Simulation summary

According to PBEsol, a Ti₃Ru(1 1 0) slab (Fm-3m) (4.4 Å film) has a density of states within about 0.2 eV of the Fermi level of 1.563 states/eV per atom, a spin polarisation near the Fermi level of 15.07 % and a largest spin moment on one atom of 0.733 μB. According to PBEsol, neutral V_Al (site 3 of 3) in Al₇NAs₆ (R3) (42-atom cell) (remark: doubtful) has a net spin moment of the cell of 0.242 μB and a largest spin moment on one atom of 0.047 μB. At the r2SCAN level, an YSc₅P₆(0 1 0) slab (C2/m) (5.6 Å film) shows a surface energy of 1.78 J/m2. At the BLYP level, a MgScNiCu(1 1 0) slab (F-43m) (6.6 Å film) (remark: doubtful: it includes the strain energy of another functional's geometry) shows a surface energy of 0.86 J/m2. According to HSE06+D3(BJ), Bi substituting for Se (site 3 of 3) in WMoSSe3 (P2/m) (1 in 12) (remark: doubtful) has a net spin moment of the cell of 0.251 μB and a largest spin moment on one atom of 0.118 μB. At the PBEsol level, a (001) thin film of RhSb (about 10 Å thick, with As for the outermost Sb) (remark: doubtful) shows a density of states within about 0.2 eV of the Fermi level of 0.511 states/eV per atom. According to PBEsol, Te_Se (site 1 of 2) in Pb₄SSe₃ (Cmmm) (1 in 12) has a substitution energy of 0.55 eV. At the PET-OMAD-S (machine-learned potential) level, MgSc₂Zn (P4/mmm) shows an elastic constant C44 of 56.59 GPa, a Poisson's ratio (Hill average) of 0.268, a longitudinal speed of sound in a polycrystal of 5.153 km/s, a transverse speed of sound in a polycrystal of 2.902 km/s and an elastic Debye temperature of 352.2 K. At the GLLB-SC level, tantalum(V) oxide (C2/m) shows an electron effective mass of 0.93 m_e. According to vdW-DF3-opt2, YZrAs (I4/mmm) has a density of states within about 0.4 eV of the Fermi level of 0.843 states/eV per atom. According to LDA, Te_As (next to 4 Ga) in Ga₃AlN₂As₂ (P3m1) (25% Te) has a density of states within about 0.4 eV of the Fermi level of 0.216 states/eV per atom. At the PBEsol level, a Co₄Pt₅Ni₄(1 0 0) slab (I4/m) (9.4 Å film) shows a density of states within about 0.2 eV of the Fermi level of 1.433 states/eV per atom, a spin polarisation near the Fermi level of -64.36 % and a largest spin moment on one atom of 2.123 μB. At the BEEF-vdW level, Zr₈Au (I4/mmm) (remark: doubtful: it includes the strain energy of another functional's geometry) shows a formation energy of -0.07 eV/atom. At the LDA level, a 2D form of scandium orthotantalate (P2/m) (2 layers) shows an electron affinity of 4.80 eV. At the PBEsol level, a neutral Ge vacancy in Sr5Ge2Si (I4/mcm) (32-atom cell, from the pure elements) shows a formation energy of 1.82 eV. At the r2SCAN level, a neutral Mg vacancy (next to 2 Al, 8 Mg and 2 Zn) in Mg6ZnAl (C2/m) (32-atom cell) shows a mean outward shift of the defect site's first shell of neighbours of -0.082 Å and a largest shift of a host atom of 0.316 Å. According to r2SCAN, Sc₃Zn₄Sn₂ (P-62m) has a formation energy of -0.48 eV/atom. At the PBEsol+SOC level, a neutral Sc vacancy in YScAlInN4 (P2/m) (32-atom cell) (remark: doubtful: the moment doesn't fit the electron count, so bands are partly filled on this k-mesh) shows a net spin moment of the cell of 2.229 μB, a largest spin moment on one atom of 0.203 μB and a largest orbital moment on one atom, in size of 0.001 μB. At the r2SCAN+D3(BJ) level, Pd_Mg in magnesium methanide (Fm-3m) (1 in 32) shows a net spin moment of the cell of 2 μB and a largest spin moment on one atom of 0.411 μB. In the lab, ZnO2 (Pa-3) shows a band gap of 4.6 eV (nanostructure, optical absorption). At the r2SCAN+D4 level, Ga_Zn in zinc dioxide (Pa-3) (1 in 16) (remark: doubtful: the cells may be in different spin or electronic states, so their differences needn't come from the stated change) shows a computed widest gap near the Fermi level of 2.245 eV. According to HISS, C_N (site 4 of 8) in NbMo₃N₄ (P3m1) (4.17% C) has a density of states within about 0.4 eV of the Fermi level of 0.254 states/eV per atom. According to r2SCAN, neutral Zrᵢ in HfZr₂TaSe₈ (C2/m) (24-atom cell) has a density of states within about 0.4 eV of the Fermi level of 0.340 states/eV per atom. At the HSE06 level, a (10-10) film of BaSr2Au6 (about 7 Å thick ({11-20} on the underlying hexagonal axes), with Pt for the outermost Au) shows a computed band gap of 0.00 eV. According to r2SCAN+D3(BJ), Te substituting for Se (3-fold site) in Se2Cl (C2/m) (1 in 24) has a computed widest gap near the Fermi level of 0.907 eV and a computed gap between filled and empty levels of 0.907 eV. At the r2SCAN level, SrPb₂C₃O₉ (C2) shows a mean distance from Pb to its 6 nearest neighbours of 2.607 Å and a mean distance from Sr to its 6 nearest neighbours of 2.495 Å. At the r2SCAN level, Pt3Cu2 (P-3m1) shows a volume of 14.0 Å³/atom. According to LDA, the (10-11) surface of NaMnCl3 (R-3) (10.8 Å film) has a magnetic moment of 1.00 μB/atom. According to r2SCAN, Ag₄Al₃ (Immm) has a volume of 16.3 Å³/atom. According to MS1, MgScCu₄ (F-43m) (remark: doubtful: it includes the strain energy of another functional's geometry) has a formation energy of -0.27 eV/atom. At the r2SCAN level, Ti₂AgCu₃ (P3m1) shows a formation energy of 0.15 eV/atom. According to r2SCAN, neutral V_Zr in Zr₂RuGe₂ (P4/mbm) (30-atom cell) has a density of states within about 0.4 eV of the Fermi level of 0.486 states/eV per atom. According to HSE06, a LuNiAl₂(0 0 1) slab (Cmcm) (6.8 Å film) has a work function of 3.97 eV.